{"formula": "RbClF₂", "sg": "R3̄m", "case": "fixed CsClF₂ cell", "xc": "r2SCANh", "theoretical smallest direct gap [eV]": 5.086}
{"formula": "ordered Mg₀.₇₅Zn₀.₂₅O", "sg": "C2/m", "case": "(100) in-plane biaxial strain of +1.5%, no out-of-plane cell relaxation", "xc": "HSEsol", "theoretical smallest direct gap [eV]": 5.182}
{"formula": "K₄HClBr₂", "sg": "P2/m", "xc": "DFT-PBEsol", "theoretical smallest direct gap [eV]": 3.980}
{"formula": "AgAlTe₂", "sg": "I4̄2d", "case": "under uniaxial strain of +1.6% in the [110] direction, other dimensions fixed", "experiment": "unstrained AgAlTe2 (chalcopyrite, I-42d): band gap = 2.2 eV", "xc": "BLYP", "theoretical smallest direct gap [eV]": 1.113}
{"formula": "MgBi4O8", "sg": "P-1", "case": "+2% biaxial strain in the (001) plane", "xc": "GW (G₀W₀@HSE06)", "theoretical smallest direct gap [eV]": 2.589}
{"formula": "1T-HfSe2", "sg": "P-3m1", "case": "+1.6% uniaxial strain along [1-100], other dimensions held", "experiment": "unstrained HfSe2 (1T, P-3m1): smallest direct gap = 2.02 eV (reflectivity)", "xc": "rev-vdW-DF2", "theoretical smallest direct gap [eV]": 1.346}
{"formula": "AgGaSe2O8", "sg": "C2/m", "xc": "HSE12s", "theoretical smallest direct gap [eV]": 4.179}
{"formula": "Sn2S3Se", "sg": "Ima2", "xc": "hybrid DFT (HSE06)", "theoretical smallest direct gap [eV]": 1.629}
{"formula": "YSc₂Al₃N₆", "sg": "P3̄m1", "xc": "RS-DDH", "theoretical smallest direct gap [eV]": 1.950}
{"formula": "AlVO4", "sg": "F-43m", "xc": "TASK", "theoretical smallest direct gap [eV]": 4.410}
{"formula": "ordered In₀.₂Ga₀.₂Al₀.₆P", "sg": "R3m", "xc": "hybrid DFT (HSE06)", "theoretical smallest direct gap [eV]": 2.211}
{"formula": "KAg₂SbSe₄", "sg": "I4̄2m", "case": "(100) plane strained biaxially by -1%", "xc": "hybrid DFT (HSE06)", "theoretical smallest direct gap [eV]": 1.797, "energy relative to the unstrained cell [meV/atom]": 0.431, "mean in-plane stress, positive in tension [GPa]": -0.208}
{"formula": "4H-ZnS", "case": "pressurized to 7.5 GPa", "experiment": "ZnS (4H, P63mc) at ambient pressure: band gap = 3.85 eV", "xc": "GW (G₀W₀@HSE06)", "theoretical smallest direct gap [eV]": 4.277}
{"formula": "NaAgHgGeSSe₃", "sg": "P1", "case": "(010) plane strained biaxially by -1%", "xc": "DSH+SOC", "theoretical smallest direct gap [eV]": 1.607}
{"formula": "MgV₂O₆", "sg": "C2/m", "case": "(001) plane strained biaxially by +0.8%", "xc": "hybrid DFT (HSE06)", "remark": "doubtful: this method may have relaxed the cell to another structure than the given one", "theoretical smallest direct gap [eV]": 4.342}
{"formula": "ordered Ga₀.₄Al₀.₆As", "sg": "I4̄m2", "xc": "DFT (LDA)", "theoretical smallest direct gap [eV]": 1.029}
{"formula": "Cs₂GeF₂Cl₄", "sg": "I4/mmm", "case": "(001) plane strained biaxially by +1%", "xc": "hybrid DFT (HSE06)", "theoretical smallest direct gap [eV]": 4.627}
{"formula": "ordered Sc₀.₇₅Al₀.₂₅N", "sg": "I4/mmm", "case": "pressurized to 10 GPa", "xc": "HSE12s", "theoretical smallest direct gap [eV]": 1.499}
{"formula": "Rb₂LaScS₄", "sg": "P2/m", "xc": "hybrid DFT (HSE06)", "theoretical smallest direct gap [eV]": 3.006}
{"formula": "ilmenite-type ZnTiO3", "sg": "R-3", "experiment": "band gap = 3.06 eV", "xc": "B3LYP", "theoretical smallest direct gap [eV]": 5.044}
{"formula": "Sr₂Y₂O₅", "sg": "C2/m", "case": "fixed Sr₂Sc₂O₅ cell", "xc": "AM05", "theoretical smallest direct gap [eV]": 3.259}
{"formula": "alpha-quartz GeO2", "sg": "P3121", "case": "-0.8% uniaxial strain along [1-100]", "experiment": "unstrained GeO2 (hexagonal, quartz type, P3121): band gap = 6.6 eV", "xc": "HSE12s", "theoretical smallest direct gap [eV]": 5.949}
{"formula": "ordered In₀.₅Al₀.₅N", "sg": "P3m1", "experiment": "In0.5Al0.5N (alloy, wurtzite, P63mc): optical gap = 2.56 eV (film, sputtered on sapphire, degenerate n-type 10^20-10^21 cm-3, Burstein-Moss shifted)", "xc": "GW (G₀W₀@PBE)", "theoretical smallest direct gap [eV]": 1.923}
{"formula": "K₂LaYO₄", "sg": "P2/m", "case": "[010]–[001] shear strain: +1.12%", "xc": "hybrid DFT (HSE06)", "theoretical smallest direct gap [eV]": 5.081}